Computed values

r2SCAN+U run on CaFeGaO4 in Cmcm, #63 finished: average phonon frequency of the Ca atoms = 234 1/cm, average phonon frequency of the Fe atoms = 264 1/cm, average phonon frequency of the Ga atoms = 238 1/cm, average phonon frequency of the O atoms = 437 1/cm
r2SCAN+rVV10 run on BaSr5S6 in C2/m, #12 finished: average phonon frequency of the Ba atoms = 99 1/cm, average phonon frequency of the Sr atoms = 120 1/cm, average phonon frequency of the S atoms = 198 1/cm
r2SCAN+rVV10 run on C16H12FeN6S4 in P2_1/c, #14 finished: average phonon frequency of the Fe atoms = 173 1/cm, average phonon frequency of the C atoms = 825 1/cm, average phonon frequency of the N atoms = 627 1/cm, average phonon frequency of the H atoms = 1678 1/cm, average phonon frequency of the S atoms = 233 1/cm
r2SCAN run on ZnInGaO4 in R3m, #160 finished: average phonon frequency of the Zn atoms = 187 1/cm, average phonon frequency of the In atoms = 173 1/cm, average phonon frequency of the Ga atoms = 246 1/cm, average phonon frequency of the O atoms = 453 1/cm
r2SCAN+rVV10 run on SrLaAgTe2Se in Cmcm, #63 finished: average phonon frequency of the Ag atoms = 84 1/cm, average phonon frequency of the Sr atoms = 88 1/cm, average phonon frequency of the La atoms = 105 1/cm, average phonon frequency of the Te atoms = 96 1/cm, average phonon frequency of the Se atoms = 130 1/cm
r2SCAN+rVV10 run on GeAs4Se8 in F-43m finished: average phonon frequency of the Ge atoms = 186 1/cm, average phonon frequency of the As atoms = 130 1/cm, average phonon frequency of the Se atoms = 129 1/cm
r2SCAN run on CuGaSeS in I2_12_12_1, #24 finished: average phonon frequency of the Cu atoms = 118 1/cm, average phonon frequency of the Ga atoms = 177 1/cm, average phonon frequency of the Se atoms = 168 1/cm, average phonon frequency of the S atoms = 276 1/cm
r2SCAN+U run on MgFeIrO6 in P-31c, #163 finished: mean phonon frequency = 380 1/cm, ΘD from the first moment of the phonon DOS = 729 K, maximum phonon gap = 26 1/cm, zero-point energy (ZPE) = 70.7 meV atom⁻¹, isochoric specific heat capacity (298 K) = 0.454 J/g·K
r2SCAN run on BaFe2P2 in I4/mmm, #139 finished: mean phonon frequency = 208 1/cm, ΘD from the first moment of the phonon DOS = 398 K, maximum phonon gap = 23 1/cm, zero-point energy (ZPE) = 38.6 meV atom⁻¹, isochoric specific heat capacity (298 K) = 0.363 J/g·K
r2SCAN run on CuAlZrS4 in Imma, #74 finished: mean phonon frequency = 221 1/cm, ΘD from the first moment of the phonon DOS = 424 K, maximum phonon gap = 0 1/cm, zero-point energy (ZPE) = 41.1 meV atom⁻¹, isochoric specific heat capacity (298 K) = 0.505 J/g·K
r2SCAN run on NaSr3PdO6 in R-3c, #167 finished: mean phonon frequency = 283 1/cm, ΘD from the first moment of the phonon DOS = 543 K, maximum phonon gap = 14 1/cm, zero-point energy (ZPE) = 52.6 meV atom⁻¹, isochoric specific heat capacity (298 K) = 0.471 J/g·K
r2SCAN+U run on ZnNi2O4 in I41/a finished: mean phonon frequency = 383 1/cm, ΘD from the first moment of the phonon DOS = 735 K, maximum phonon gap = 0 1/cm, zero-point energy (ZPE) = 71.3 meV atom⁻¹, isochoric specific heat capacity (298 K) = 0.526 J/g·K
r2SCAN+U run on trirutile LiFe2F6 in P4_2nm, #102 finished: average phonon frequency of the Li atoms = 325 1/cm, average phonon frequency of the Fe atoms = 244 1/cm, average phonon frequency of the F atoms = 292 1/cm
r2SCAN run on winstanleyite (TiTe3O8) finished: average phonon frequency of the Ti atoms = 297 1/cm, average phonon frequency of the Te atoms = 177 1/cm, average phonon frequency of the O atoms = 418 1/cm
r2SCAN run on fluorapatite (Ca5(PO4)3F) finished: average phonon frequency of the Ca atoms = 213 1/cm, average phonon frequency of the P atoms = 649 1/cm, average phonon frequency of the O atoms = 496 1/cm, average phonon frequency of the F atoms = 236 1/cm
r2SCAN+U run on CoRhAsO6 in P-31c finished: mean phonon frequency = 405 1/cm, ΘD from the first moment of the phonon DOS = 776 K, maximum phonon gap = 46 1/cm, zero-point energy (ZPE) = 75.3 meV atom⁻¹, isochoric specific heat capacity (298 K) = 0.486 J/g·K
r2SCAN run on KSbO3 in Fd-3m, #227 finished: average phonon frequency of the K atoms = 148 1/cm, average phonon frequency of the Sb atoms = 242 1/cm, average phonon frequency of the O atoms = 449 1/cm
r2SCAN run on Ba3ZnPtO6 in R-3c finished: average phonon frequency of the Ba atoms = 111 1/cm, average phonon frequency of the Zn atoms = 145 1/cm, average phonon frequency of the Pt atoms = 191 1/cm, average phonon frequency of the O atoms = 372 1/cm
r2SCAN run on Ca2RuO4 in P2_1/c, #14 finished: mean phonon frequency = 318 1/cm, ΘD from the first moment of the phonon DOS = 609 K, maximum phonon gap = 0 1/cm, zero-point energy (ZPE) = 59.1 meV atom⁻¹, isochoric specific heat capacity (298 K) = 0.575 J/g·K [experiment: Ca2RuO4 (orthorhombic S-Pbca layered perovskite): Debye temperature 400 K (single crystal, calorimetric, relaxation calorimetry)]
r2SCAN run on BaPr2CuO5 in P4/mbm finished: average phonon frequency of the Ba atoms = 91 1/cm, average phonon frequency of the Pr atoms = 150 1/cm, average phonon frequency of the Cu atoms = 230 1/cm, average phonon frequency of the O atoms = 352 1/cm
r2SCAN run on ordered Cd0.25Zn0.75S in P-43m, #215 finished: average phonon frequency of the Cd atoms = 107 1/cm, average phonon frequency of the Zn atoms = 145 1/cm, average phonon frequency of the S atoms = 268 1/cm
r2SCAN run on Ba2MoO3F4 in Cc, #9 finished: average phonon frequency of the Ba atoms = 97 1/cm, average phonon frequency of the Mo atoms = 289 1/cm, average phonon frequency of the O atoms = 453 1/cm, average phonon frequency of the F atoms = 235 1/cm
r2SCAN run on Li4P2S6 in P-3m1, #164 finished: average phonon frequency of the Li atoms = 245 1/cm, average phonon frequency of the P atoms = 413 1/cm, average phonon frequency of the S atoms = 240 1/cm
r2SCAN+rVV10 run on K2HI in Pnma finished: average phonon frequency of the K atoms = 103 1/cm, average phonon frequency of the H atoms = 617 1/cm, average phonon frequency of the I atoms = 57 1/cm